Simulation summary

ZrTa2C3 in I4/mmm | GGA-PBEsol | volume 11.5 Å³ per atom
Pb2 Ru1 in P42/mnm | HSE | volume 25.6 Å³ per atom
Cd2 Cs2 Cu2 S1 Se3 in Cm | GGA-PBEsol | volume 27.9 Å³ per atom
As2 Cu1 Ho1 in P4/nmm | r²SCAN | volume 18.5 Å³ per atom; vs experimental value: volume = 18.34 Å³/atom (diffraction)
Br1 Ce1 Cs2 I5 in Cm | GGA-PBEsol | volume 43.7 Å³ per atom
MgCd3TeSe3 in R3m | HSE | volume 29.9 Å³ per atom
Ir8 V1 in I4/mmm | GGA-PBEsol | volume 13.9 Å³ per atom
Cu1 La2 Ni1 Pd1 in P21/m | GGA-PBEsol | volume 20.8 Å³ per atom